Computed values

VN (vanadium(III) nitride) (P6_3/mmc) (+1% biaxial strain parallel to (0001)) was studied in PET-OMat-S (machine-learned potential), where its volume equals 8.8 Å^3/atom. Experimentally, unstrained VN (Fm-3m) has a volume of 8.79 Å³/atom (diffraction).

An ultrathin sheet of PbHgSe2 (in-plane εxx = εyy = +0.75%) was studied in r2SCAN meta-GGA, where its electron effective mass equals 0.06 mₑ.

Within r2SCAN meta-GGA, Nb3Au (Pm-3n) (-3% strain along [111], no Poisson relaxation) is found to have an E(ε) − E(0) of 13.69 meV atom⁻¹ and a uniaxial normal stress (compression negative) of -8.372 GPa.

ordered Ge0.5Si2.5N4 (Pm) was studied in PW91 (remark: doubtful: it includes the strain energy of another functional's geometry), where its E_f equals -0.95 eV per atom.

Within r2SCAN meta-GGA, Mg2Zn3O5 (Imm2) (+1.5% biaxial strain in the (010) plane) is found to have a computed smallest direct gap of 1.918 eV. As measured, Zn0.6Mg0.4O (alloy, wurtzite, P63mc) has an optical gap of 4.35 eV (film, 298 K, approximate, excitonic absorption edge, barrier layers, optical transmittance).

Within DFT (PBE), goethite (HFeO2) (Pnma) (uniaxially strained by +1% along [100]) is found to have a lattice parameter a of 10.12 Å, a b-axis length of 3.013 Å, a unit-cell parameter c of 4.647 Å, a D_calc of 4.164 g/cm3, a mean nearest-neighbour (NN) spacing of 1.436 Å and a d_min(Fe–first shell) of 1.885 Å. Experiment gives HFeO2 (Pnma) a = 9.913, b = 3.013, c = 4.58 Å (298 K, diffraction, on the paper's own axes). Experiment gives unstrained HFeO2 (goethite, Pnma) a density of 4.3 g/cm³ (specific gravity).

Within DFT (PBEsol), TaVO5 (P2/m) (P = 5 GPa) is found to have a volume of 11.9 Å^3/atom. When TaVO5 (Pnma) at ambient pressure is measured, the volume is 16.19 Å³/atom (diffraction).

Within rev-vdW-DF2, ordered W0.5Mo0.5Te2 (P-6m2) is found to have an electron effective mass of 0.45 mₑ.

Cu2MnSnSe4 (copper manganese tin selenide) (Amm2) was studied in HSE06 hybrid DFT, where its maximum local spin moment equals 4.429 μ_B.

ordered Zr0.8Ti0.2O2 (R-3m) was studied in B3LYP+D3(BJ)-ATM, where its computed E_gap equals 3.93 eV. Experiment gives Zr0.8Ti0.2O2 (alloy, tetragonal, P42/nmc) a band gap of 3.68 eV (film, photocurrent spectroscopy).

MnGa2Se4 (manganese selenogallate) (I-42m) (-0.8% biaxial strain parallel to (001)) was studied in DFT-LDA, where its maximum local spin moment equals 4.579 μ_B. Experiment gives unstrained MnGa2Se4 (I-4) an ordered moment of 4.8 μB (for Mn, neutron powder diffraction at 4.2 and 3 K).

TaWS2Se2 (C2/m) was studied in PBE+D3(BJ), where its E_f equals -0.72 eV per atom.

Within DFT (PBE), orthorhombic NiGe (Pnma) (-3% biaxial strain in the (010) plane) is found to have a lattice parameter a of 5.232 Å, a b-axis length of 3.620 Å, a unit-cell parameter c of 5.666 Å, a D_calc of 8.129 g/cm3, a mean nearest-neighbour (NN) spacing of 2.341 Å and a d_min(Ni–first shell) of 2.341 Å. Experimentally, NiGe (Pnma) has a = 5.4, b = 3.45, c = 5.85 Å (powder, X-ray diffraction, on the paper's own axes).

Within DFT (PBEsol), In3GaAl2Sb6 (Cm) (uniaxially strained by -2.4% along [100]) is found to have a volume of 31.4 Å^3/atom.

Within r2SCAN meta-GGA, ordered Ba0.5Ca0.5Sb2 (Pm) ((001) in-plane biaxial strain of +1.6%, no out-of-plane cell relaxation) (remark: doubtful) is found to have a density of states N(E) averaged over approximately EF ± 0.2 eV of 0.144 states/eV per atom.

Ru2N (P4_2/mnm) was studied in DFT (PBEsol), where its volume equals 11.3 Å^3/atom.

Y3TaO7 (C222_1) was studied in r2SCAN meta-GGA, where its computed smallest direct gap equals 4.264 eV.

SiC (carborundum) (P6_3/mmc) was studied in rev-vdW-DF2, where its computed smallest direct gap equals 0.911 eV. Experiment gives SiC (3C, F-43m) a smallest direct gap of 6.0 eV (298 K).

Within PET-OMAD-S+D3(BJ) (machine-learned potential), an ultrathin sheet of InTe (indium(II) telluride) is found to have a mean 2D Young's modulus of 43.19 N/m.

CrAlO2Cl2 (Pmm2) (+1.5% uniaxial strain along [010]) was studied in HSE06 hybrid DFT, where its magnetic moment equals 0.50 μB/atom.

Within PBE+D3, ordered Sn0.25Si0.75O2 (Immm) (-1% biaxial strain parallel to (001)) is found to have a computed smallest direct gap of 3.362 eV.

WPBr (P-6m2) was studied in DFT-LDA, where its density of states N(E) averaged over approximately EF ± 0.2 eV equals 0.788 states/eV per atom.

AlPS4 (P-42c) (+3% biaxial strain in the (001) plane) was studied in rev-vdW-DF2 (remark: without LO-TO splitting), where its highest-frequency Γ mode without LO–TO splitting equals 554 cm⁻¹.

A sheet of InGaS2 (on the lattice of InGaSe2) was studied in HSE06 hybrid DFT, where its computed E_gap equals 2.18 eV.

TaSnS3Se (P3m1) was studied in DFT (PBEsol) (remark: doubtful: it includes the strain energy of another functional's geometry), where its E_f equals -0.55 eV per atom.

Within DFT (PBEsol), GeSi2N4 (Pm) (P = 10 GPa) is found to have an electron effective mass of 0.46 mₑ.

Within HSE06@PBE, RbNbWO6 (Imma) (on the lattice of CsNbWO6) is found to have a computed E_gap of 4.50 eV.

Within AM05, Cs2NaAlF6 (Fm-3m) is found to have an electron effective mass of 0.45 mₑ.

Within DFT (PBEsol), rock-salt ZnO (Fm-3m) (+1.6% biaxial strain in the (001) plane) is found to have a volume of 9.9 Å^3/atom. Experimentally, unstrained ZnO (P63mc) has a volume of 11.90 Å³/atom (293 K, diffraction).

Within DFT-LDA, PtAu3Sn4 (P2/m) is found to have a volume of 21.5 Å^3/atom.

Within AM05, Sn2GeSiO8 (P-4m2) is found to have a volume of 24.2 Å^3/atom.

An ultrathin sheet of GeSSe was studied in DFT (PBEsol) (remark: doubtful), where its IP equals 5.92 eV.